Benchmark for Th3Ga2 (P4/mbm)

Volume. Calculations give 27.08 Å³/atom with PBE and 27.22 Å³/atom with r²SCAN. Experiment gives 27.03 Å³/atom (diffraction).